## CoSi (C2/m)
DFT (PBEsol) results
Debye characteristic temperature from elastic data: 625.6 K
observed: CoSi (P213): Debye temperature = 625 K (single crystal, from elastic constants, from measured low-temperature elastic constants)

## SnSi6C7 (Imm2, no. 44)
PET-OMat-S (machine-learned potential) results
Debye characteristic temperature from elastic data: 934.0 K

## In2GaBP4 (I-42m)
DFT (PBEsol) results
Debye characteristic temperature from elastic data: 397.5 K

## Ir4SiGe (Pmn2_1, no. 31)
r2SCAN meta-GGA results
Debye characteristic temperature from elastic data: 343.3 K

## FrRbMnF5 (Pmmm, no. 47)
DFT (PBEsol) results
Debye characteristic temperature from elastic data: 192.3 K

## ScB4N5 (I-4)
DFT (PBEsol) results
Debye characteristic temperature from elastic data: 1086 K

## Sc2OsAu (P4/mmm, no. 123)
DFT (PBEsol) results
Debye characteristic temperature from elastic data: 286.9 K

## GdRhGa (Cmcm, no. 63)
PET-OMat-S (machine-learned potential) results
Debye characteristic temperature from elastic data: 267.5 K